CaLaNiCu in #38 / HSE06 hybrid DFT / volume 24 A^3/atom
TaTiMoRh in P4mm / PET-OMat-S (machine-learned potential) / wavenumber of the lowest-lying optical phonon at the Brillouin zone centre (negative if imaginary) 111.9 cm-1
Ca4Sn2SeS7 in #6 / r2SCAN meta-GGA / volume 23 A^3/atom
TiPtCuIn in #216 / PET-OMat-S (machine-learned potential) / volume 16 A^3/atom
Mg4TaNbN6 in C2 / HSE06 hybrid DFT / heat of formation -1.1 eV/atom
Rb2PdH6 in #225 / r2SCAN meta-GGA / volume 17 A^3/atom
Ba4PbTe5 in #139 / DFT (PBEsol) / Debye temperature from elastic constants 170.7 K
LaPt2Al2B in #123 / MACE-MPA-0 (machine-learned potential) (remark: without LO-TO splitting) / top zone-centre optical mode 462 cm-1
YGa3 in #221, fixed YAl3 cell / DFT-LDA / electronic density of states near the Fermi level (within about 0.2 eV) 0.394 states/eV per atom / average vF 7.749 10⁵ m/s
TiRu2CN2 in #8, fixed TiMo2CN2 cell / r2SCAN meta-GGA / electronic density of states near the Fermi level (within about 0.2 eV) 0.505 states/eV per atom
YInSe2 in R3m / HSE06 hybrid DFT / heat of formation -1.5 eV/atom
4H-SiC, 7.5 GPa / r2SCAN meta-GGA (remark: without LO-TO splitting) / top zone-centre optical mode 959 cm-1; vs measured: SiC (3C (zinc blende), F-43m) at ambient pressure: highest zone-centre phonon = 797.5 cm⁻¹ (292 K, FTIR reflectance)
NaCd2AlSe3S in #8 / MACE-MPA-0+D3(BJ) (machine-learned potential) (remark: without LO-TO splitting) / top zone-centre optical mode 418 cm-1
LaPd2Pt2Ag in #44 / DFT (PBEsol) / volume 18 A^3/atom
CdZnTe2 in #156 / rVV10 (remark: without LO-TO splitting) / top zone-centre optical mode 169 cm-1
TiPtHg in #129, strained +2.4% in shear between [100] and [001] / rMS-RPBEl / electronic density of states near the Fermi level (within about 0.2 eV) 0.783 states/eV per atom / strain-induced change in total energy 0.971 meV per atom / shear stress 0.896 GPa
CN in #58 / B3LYP / volume 6 A^3/atom
Ta2W2Mo in #107, under uniaxial strain of +1% in the [100] direction / DFT (PBEsol) / volume 16 A^3/atom
RbTlS in #160 / RPA@r2SCAN / heat of formation -0.9 eV/atom
CsRbCl2 in #123 / DFT (PBEsol) (remark: doubtful) / hole effective mass mh* harmonically averaged over directions 1.335 m_0
AlBAs2 in #160, (0001) biaxial strain, ε = -1% / PBEsol0 / theoretical energy gap 1.5 eV
AlB2P2As in I-4m2 / SevenNet-l3i5 (machine-learned potential) / bulk modulus B 137 GPa
Ge2P3N in #4 / optB88-vdW / theoretical energy gap 0.0 eV
Hf2TaC2N in #107 / DFT (PBEsol) (remark: without LO-TO splitting) / top zone-centre optical mode 634 cm-1